First-principles data

- Hf2MoAu (space group Fm-3m): PBEsol+SOC computed band gap 0.00 eV
- arsenic triselenide (As2Se3) (space group C2/m), uniaxially strained by -1% along [010]: r2SCAN+rVV10 computed band gap 0.76 eV [measured: unstrained As2Se3 (amorphous): optical gap 1.75 eV (approximate)]
- CaCu2SiP (space group I4mm): HSE computed band gap 0.00 eV
- dehydroxylated pyrophyllite (Al2Si4O11), under biaxial strain of +0.75% in the (001) plane: evGW@r2SCAN computed band gap 8.36 eV
- solid hydrogen peroxide (HO), at 4 gigapascals: HSE06+D3 computed band gap 7.37 eV
- strontium orthovanadate (Sr3V2O8) (space group R-3m), under biaxial strain of -3.6% in the (0001) plane: DFT-LDA computed band gap 3.65 eV [measured: unstrained Sr3V2O8 (R-3m): band gap 3.45 eV (powder, 295 K, UV-visible diffuse reflectance)]
- Al3BSb3As (space group Amm2): GGA-PBEsol computed band gap 0.18 eV
- GeSi2 (space group Imma), uniaxially strained by +1% along [010]: HSE computed band gap 1.00 eV
- B19 TiPt, under biaxial strain of +1% in the (001) plane: HSE computed band gap 0.00 eV
- TaNb2Mo5 (space group I4/mmm): HSE12+SOC computed band gap 0.00 eV
- Pt2Cu (space group C2/c), keeping the Al2Cu lattice: rev-vdW-DF2 computed band gap 0.00 eV
- CuPdZnGa (space group F-43m): GGA-PBEsol computed band gap 0.00 eV
- NaTlI2 (space group R3m): HSE computed band gap 3.27 eV
- SrGeNb2O8 (space group C2/m): HSE12s computed band gap 5.99 eV
- lithium nitrate (LiNO3) (space group R-3c): evGW0@PBEsol computed band gap 7.63 eV
- ScSnO2 (space group R-3m), keeping the InSnO2 lattice: HISS+SOC computed band gap 0.00 eV
- GaAl2P2Sb (space group I-4m2), at 2 gigapascals: r²SCAN computed band gap 1.23 eV
- Ba4CaTe5 (space group I4/mmm): HSE computed band gap 2.23 eV
- Cd3WN4 (space group I-42m): HSE computed band gap 2.03 eV
- Cd3Se2Te (space group C2): M11-L computed band gap 1.09 eV
- wurtzite magnesium selenide, uniaxially strained by +0.75% along [11-20]: GLLB-SC computed band gap 4.98 eV [measured: unstrained MgSe (zincblende, F-43m): band gap 4.0 eV]
- Y2Rh3Al (space group R-3m): HSE computed band gap 0.00 eV
- Gd3RbNa2S6 (space group C2/m): r²SCAN computed band gap 2.37 eV
- HfVI6 (space group C2/m): HSEsol computed band gap 2.36 eV